First-principles data

With PBEsol, we obtain for the (100) surface of orthorhombic Cu2GeSe3 in Imm2 (6.0 Å film) a γ$_{surf}$ of 0.39 J/m².

Calculations on AuLiI$_4$ in P2$_1$/c with PBE+D3(BJ) yield a m$_h$* (harmonic average over directions) of 0.992 m_0.

With PBEsol, we obtain for SrBa$_3$F$_4$I$_4$ in I4mm (remark: doubtful) a m$_h$* (harmonic average over directions) of 1.022 m_0.

With optB88-vdW, we obtain for monoclinic PdTiMoS₆ in Cm a D(E) averaged from about 0.2 eV below to about 0.2 eV above E$_F$ of 0.199 states/eV per atom.

With PBE, we obtain for a (100) thin film of MoTiSi$_2$ (about 8 Å thick (on the ordered crystal's own axes), with Hf for the outermost Ti) an electron work function of 3.99 eV.

Calculations on Hf3Zr2Sn in Pmm2 with PBEsol yield a D(E) averaged from about 0.4 eV below to about 0.4 eV above E$_F$ of 0.941 states/eV per atom.

With PBEsol, we obtain for Pd$_3$NiSiGe$_3$ in Pm a theoretical density of 8.723 g/cc, a mean nearest-neighbour (NN) spacing of 2.417 angstrom, a lattice parameter c of 12.15 angstrom, a β (conventional cell) of 90.03 °, an average distance between Pd and its 10 nearest neighbours of 2.685 angstrom and an average distance between Ni and its 10 nearest neighbours of 2.614 angstrom.

With PBE0+D3(BJ)-ATM, we obtain for ordered Ta$_{0.5}$Nb$_{1.5}$O$_5$ in Cm (remark: doubtful: it includes the strain energy of another functional's geometry) an energy of mixing ΔE$_{mix}$ (reference states: Ta$_2$O$_5$ and Nb$_2$O$_5$, both in space group Cmmm) of -0.307 meV/atom.

When SiO2 (amorphous) is measured, the mean surface energy is 0.26 J/m² (siloxane (Si-O-Si) surface). With PBE+D3(BJ), we obtain for the (110) surface of stishovite (SiO2) in P42/mnm (5.9 Å film) a γ$_{surf}$ of 1.35 J/m².

Experiment gives MoS2 (P63/mmc) an electron affinity of 4 eV. With r2SCAN+rVV10, we obtain for a nanosheet of 3R-molybdenum disulfide (2 layers) (remark: doubtful) a conduction band minimum below the vacuum level of 4.37 eV.

With PBE, we obtain for a nanosheet of Mn$_3$VO$_8$ in R$\bar{3}$m (1 layer) an electron work function of 6.68 eV.

Calculations on Al$_{11}$NiTi$_4$ in P4mm with PBEsol yield a D(E) averaged from about 0.4 eV below to about 0.4 eV above E$_F$ of 0.523 states/eV per atom, a degree of spin polarisation around E$_F$ of -2.04 % and a highest spin magnetic moment among all atomic sites of 0.313 μB.

Calculations on substitutional nitrogen on the oxygen site (NO) (next to 2 Sb) in TaSbO$_5$ in Pm (1 in 20) with r2SCAN (remark: doubtful: it includes the strain energy of another functional's geometry) yield an energy of substitution of 4.62 eV.

Calculations on the (110) face of L10 NiFe (7.0 Å film) with PBE yield a magnetic moment of 1.71 μB per atom.

Calculations on As substituting for S (site 2 of 5) in Ti3S5Se in P3m1 (1 in 20) with GFN1-xTB (tight binding) (remark: doubtful: it relaxed to a cell whose proportions differ from the given one's by over 8%) yield a D(E) averaged from about 0.4 eV below to about 0.4 eV above E$_F$ of 0.789 states/eV per atom.

With SevenNet-l3i5 (machine-learned potential), we obtain for Zn$_2$NaKF$_6$ in Fm$\bar{3}$m a Debye temperature Θ$_D$ from the average sound velocity of 411.9 K.

With PBEsol, we obtain for ZrSiC2 in P3m1 an a-axis length of 3.298 angstrom, a lattice parameter c of 11.16 angstrom, a theoretical density of 4.525 g/cc, a mean nearest-neighbour (NN) spacing of 1.987 angstrom and a minimum interatomic distance of 1.883 angstrom.

With PBEsol, we obtain for the (100) surface of HfCoNiSi2 in I-4m2 (5.5 Å film) a D(E) averaged from about 0.2 eV below to about 0.2 eV above E$_F$ of 0.932 states/eV per atom, a degree of spin polarisation around E$_F$ of -8.02 % and a highest spin magnetic moment among all atomic sites of 0.277 μB.

Measurements on undoped Li2GeTeO6 (R3) find a band gap of 4.65 eV (powder, diffuse reflectance). With PBE0@PBE, we obtain for a neutral vacancy on the tellurium sublattice (VTe) in Li$_2$GeTeO$_6$ in R3 (40-atom cell) (remark: doubtful) a calculated maximum gap around the Fermi energy of 2.677 eV.

Calculations on PdTeSe in P3m1 with LDA yield a D(E) averaged from about 0.4 eV below to about 0.4 eV above E$_F$ of 0.448 states/eV per atom.

Calculations on substitutional arsenic on the sulfur site (AsS) (site 7 of 7) in ordered SnS$_{1.75}$Se$_{0.25}$ in P3m1 (1 in 21) with LDA (remark: doubtful: it includes the strain energy of another functional's geometry) yield an energy of substitution of 1.85 eV.

With r2SCAN, we obtain for a neutral vacancy on the titanium sublattice (VTi) in ordered TiSi$_{0.5}$Ge$_{0.5}$ in C2/m (28-atom cell) (remark: doubtful: the cell's symmetry or starting geometry may have kept it from a lower structure) an average outward breathing displacement of the defect's nearest neighbours of -0.010 angstrom and a maximum atomic displacement in the host lattice of 0.150 angstrom.

With PBEsol, we obtain for InBAl$_8$As$_6$Sb$_4$ in Pm a theoretical density of 4.281 g/cc, a mean nearest-neighbour (NN) spacing of 2.454 angstrom, an a-axis length of 7.167 angstrom, a b of 4.107 angstrom, a lattice parameter c of 17.02 angstrom and a β (conventional cell) of 98.38 °.

Calculations on the (010) face of HgP$_4$ in P2$_1$/c (13.0 Å film) with LDA yield a VBM depth below vacuum of 5.09 eV.

Calculations on YSc3Al2N6 in C2 with PBE yield an E$_f$ of -1.47 eV/atom.

With PBE, we obtain for substitutional tin (SnBi) in rhombohedral bismuth in R$\bar{3}$m (3.12% Sn) (remark: doubtful) a D(E) averaged from about 0.4 eV below to about 0.4 eV above E$_F$ of 0.278 states/eV per atom.

With PBEsol, we obtain for the (101) face of In$_2$Ba$_3$O$_6$ in I4/mmm (12.3 Å film) a γ$_{surf}$ of 0.69 J/m².

In the lab, MgZnO2 (alloy, P63mc) shows a band gap of 4.5 eV (film). Calculations on the (11-20) surface of MgZnO2 in P3m1 (9.9 Å film) with HSE06+D3(BJ) yield a calculated lowest direct bandgap of 3.669 eV.

With HSE06@PBE, we obtain for AlGaAsSb in Pmm2 a calculated E$_{gap}$ of 0.64 eV.

Calculations on substitutional magnesium on the scandium site (MgSc) in ScNaO$_2$ in I4$_1$/amd (1 in 8) with r2SCAN yield an energy of substitution of 5.05 eV.

With MACE-MPA-0 (machine-learned potential), we obtain for the (110) face of Al$_2$NiRh in P4/mmm (8.3 Å film) a γ$_{surf}$ of 1.62 J/m².

Calculations on substitutional zinc on the gallium site (ZnGa) in Ga$_2$S$_2$Te in I4$_1$md (1 in 12) with PBEsol yield an a-axis length of 7.058 angstrom, a lattice parameter c of 10.20 angstrom, an avg. dopant–NN distance (4 neighbors) of 2.411 angstrom and a ΔV/V (per-atom volumes) of -0.306 %.